Computed values

Crystal	Space group	System	expt.	Method	Remark	Result
NaBHfO4	I-4	in the NaBTiO4 lattice	-	MACE-MPA-0 (machine-learned potential)	-	lowest optical phonon at the zone centre (negative if imaginary) 110.5 cm⁻¹
Cd2ZnSe3	I-4m2	at 3 GPa	Cd2ZnSe3 (alloy, P63mc) at ambient pressure: thermal conductivity = 2.449 W/(m K) (295 K, photopyroelectric diffusivity and effusivity)	PBEsol	-	lowest optical phonon at the zone centre (negative if imaginary) 34.53 cm⁻¹; mean lattice thermal conductivity at 300 K 3.605 W/(m K); lattice thermal conductivity across the c axis at 300 K 3.998 W/(m K); mean lattice thermal conductivity at 300 K with a single isotope of each element 3.661 W/(m K)
ordered MgS0.25Se0.5Te0.25	P-4m2	+0.8% strain applied along the [110] axis	-	PBEsol	-	lowest optical phonon at the zone centre (negative if imaginary) 47.58 cm⁻¹; mean electronic relative permittivity 4.924; long-wavelength refractive index (mean over directions) 2.219
Mn2SnSe4	P2/m	-	-	r2SCAN	-	lowest optical phonon at the zone centre (negative if imaginary) 64.84 cm⁻¹
C16 Zr2Ni	-	-	-	HSE12s	-	lowest optical phonon at the zone centre (negative if imaginary) 127.4 cm⁻¹
CeNI	P4/nmm	-	-	r²SCAN+D3(BJ)	-	lowest optical phonon at the zone centre (negative if imaginary) 59.04 cm⁻¹
HfNbMn2	P4/mmm	-	-	PBEsol	-	lowest optical phonon at the zone centre (negative if imaginary) 100.3 cm⁻¹
HP1-SiS2	P21/c	-	-	rVV10	-	lowest optical phonon at the zone centre (negative if imaginary) 80.11 cm⁻¹
ordered Mg0.25Hg0.5Zn0.25Te	P3m1	in the CdHg2ZnTe4 lattice	-	PET-OMat-S+D3(BJ) (machine-learned potential)	-	lowest optical phonon at the zone centre (negative if imaginary) 16.68 cm⁻¹
ordered GaAs0.8Sb0.2	R3m	under an applied pressure of 1.5 GPa	-	r2SCAN	-	lowest optical phonon at the zone centre (negative if imaginary) 39.87 cm⁻¹
Ag5Cu3	P4/mmm	-	-	PET-OMAD-S (machine-learned potential)	-	lowest optical phonon at the zone centre (negative if imaginary) 51.45 cm⁻¹
beta-cristobalite SiO2	I-42d	shear strain of +4.5% between the [110] and [001] directions	-	PET-OMat-S+D3(BJ) (machine-learned potential)	-	lowest optical phonon at the zone centre (negative if imaginary) 140.0 cm⁻¹
ordered W0.5Mo0.5S1.75Se0.25	P3m1	ε_biax = +1.5% in the (0001) plane	-	GFN1-xTB (tight binding)	doubtful: it relaxed to a cell whose proportions differ from the given one's by over 8%	lowest optical phonon at the zone centre (negative if imaginary) 14.06 cm⁻¹
TiVW	I4mm	-	-	r2SCAN	-	lowest optical phonon at the zone centre (negative if imaginary) 187.3 cm⁻¹
Be2SrAs2	P-3m1	-	-	PBEsol	-	lowest optical phonon at the zone centre (negative if imaginary) 72.57 cm⁻¹
ordered AgInSe1.5Te0.5	C2	-	-	PBEsol	-	lowest optical phonon at the zone centre (negative if imaginary) 26.69 cm⁻¹
LaHfPt2Ge2	P-3m1	-	-	HSE06	-	lowest optical phonon at the zone centre (negative if imaginary) -68.76 cm⁻¹
LiAg3I4	I-42m	biaxially strained by +3% in the (001) plane, cell otherwise fixed	-	PBEsol	-	lowest optical phonon at the zone centre (negative if imaginary) 32.26 cm⁻¹; mean electronic relative permittivity 4.627; long-wavelength refractive index (mean over directions) 2.151; birefringence (extraordinary less ordinary index) -0.019
BaMgAlSn2	I-4m2	+1.5% shear strain between [001] and [100]	-	PBEsol	-	lowest optical phonon at the zone centre (negative if imaginary) 47.20 cm⁻¹
Ti3Pt	Pm-3n	at 3 GPa	-	HSE06	-	lowest optical phonon at the zone centre (negative if imaginary) 121.8 cm⁻¹
Sn2GePb5	Cmm2	biaxially strained by +3% in the (001) plane, cell otherwise fixed	-	r2SCAN	-	lowest optical phonon at the zone centre (negative if imaginary) 15.37 cm⁻¹
PbCd3Se2Te2	Amm2	-	-	PET-MAD-S 1.6 (machine-learned potential)	-	lowest optical phonon at the zone centre (negative if imaginary) 20.89 cm⁻¹; mean lattice thermal conductivity at 300 K 1.254 W/(m K); mean lattice thermal conductivity at 300 K with a single isotope of each element 1.260 W/(m K)
MoN	P6_3/mmc	biaxially strained by +2.4% in the (10-10) plane, cell otherwise fixed	-	HSE06	-	lowest optical phonon at the zone centre (negative if imaginary) 103.9 cm⁻¹
MgZn2O3	P3m1	under an applied pressure of 15 GPa	-	PBEsol	-	lowest optical phonon at the zone centre (negative if imaginary) 59.11 cm⁻¹; mean lattice thermal conductivity at 300 K 24.64 W/(m K); lattice thermal conductivity across the c axis at 300 K 26.96 W/(m K); lattice thermal conductivity along the c axis at 300 K 20.01 W/(m K); mean lattice thermal conductivity at 300 K with a single isotope of each element 26.07 W/(m K)
GaAlN2	P4/mmm	+1.5% uniaxial strain along [100]	-	r2SCAN	doubtful: the differences between the cells may be largely numerical noise or rounding	lowest optical phonon at the zone centre (negative if imaginary) 221.7 cm⁻¹
TiPdNi2Ge2	P4mm	-	-	PBEsol	-	lowest optical phonon at the zone centre (negative if imaginary) 82.86 cm⁻¹
CuAg2SnTe4	I-42m	-	-	SevenNet-l3i5 (machine-learned potential)	-	lowest optical phonon at the zone centre (negative if imaginary) 29.76 cm⁻¹
HgPbF6	R-3	-	-	PBE0	doubtful: it relaxed to a cell whose proportions differ from the given one's by over 8%	lowest optical phonon at the zone centre (negative if imaginary) 67.86 cm⁻¹
ordered Cd0.5Zn0.5Se0.75Te0.25	Pm	shear strain of +4.5% between the [001] and [010] directions	-	Stillinger-Weber (force field)	-	lowest optical phonon at the zone centre (negative if imaginary) 70.05 cm⁻¹
Zr2TiS3Se3	P3m1	-	-	r²SCAN+rVV10	-	lowest optical phonon at the zone centre (negative if imaginary) 22.81 cm⁻¹
ordered YOBr0.5I0.5	P4mm	shear strain of +6.75% between the [110] and [001] directions	-	HSE06+D3	-	lowest optical phonon at the zone centre (negative if imaginary) 54.24 cm⁻¹
Cd5Al3	P4/mmm	-	-	PBEsol	-	lowest optical phonon at the zone centre (negative if imaginary) 47.65 cm⁻¹